At the PET-OMat-S (machine-learned potential) level, MgCd3Se2Te2 [P3m1] (remark: without LO-TO splitting) shows a highest Γ-point phonon frequency of 264 cm^-1.

Experiment gives unstrained TiO2 (rutile, P42/mnm) a highest zone-centre phonon of 826 cm⁻¹ (Raman-active B2g mode). At the Buckingham (force field) level, rutile TiO2 [P42/mnm] (under biaxial strain of -0.5% in the (001) plane) (remark: without LO-TO splitting) shows a highest Γ-point phonon frequency of 885 cm^-1.

According to DFT (PBEsol), SnSiC2 [P3m1] (using the PbSiC2 cell parameters) (remark: without LO-TO splitting) has a highest Γ-point phonon frequency of 765 cm^-1.

Measurements on unstrained IrO2 (rutile, P42/mnm) find a highest zone-centre phonon of 752 cm⁻¹ (Raman scattering). At the DFT-LDA level, rutile IrO2 (+2% uniaxial deformation along [001], cell otherwise fixed) (remark: without LO-TO splitting) shows a highest Γ-point phonon frequency of 767 cm^-1.

According to PET-OMat-S (machine-learned potential), Mn2NiAuPb2 [R3m] (remark: without LO-TO splitting) has a highest Γ-point phonon frequency of 205 cm^-1.

At the PET-MAD-S 1.6 (machine-learned potential) level, In2AlPSb2 [I-4m2] (remark: without LO-TO splitting) shows a highest Γ-point phonon frequency of 322 cm^-1.

At the DFT-LDA level, a two-dimensional crystal of GeS (remark: without LO-TO splitting) shows a highest Γ-point phonon frequency of 341 cm^-1.

Measurements on unstrained InSe (P63/mmc) find a highest zone-centre phonon of 227 cm⁻¹ (micro-Raman at room temperature). At the PBE+D3(BJ) level, β-InSe (under biaxial strain of -1.5% in the (0001) plane) (remark: without LO-TO splitting) shows a highest Γ-point phonon frequency of 229 cm^-1.

At the SevenNet-l3i5 (machine-learned potential) level, TaMoC2 [P-3m1] (remark: without LO-TO splitting) shows a highest Γ-point phonon frequency of 547 cm^-1.

According to r2SCAN meta-GGA, SrAu5 [P6/mmm] (remark: without LO-TO splitting) has a highest Γ-point phonon frequency of 171 cm^-1.

At the PET-MAD-S 1.6 (machine-learned potential) level, Ga4PN3 [P-43m] (remark: without LO-TO splitting) shows a highest Γ-point phonon frequency of 567 cm^-1.

At the PET-MAD-S 1.6 (machine-learned potential) level, rock-salt TaC [Fm-3m] (+3% uniaxial deformation along [001], cell otherwise fixed) (remark: without LO-TO splitting) shows a highest Γ-point phonon frequency of 514 cm^-1.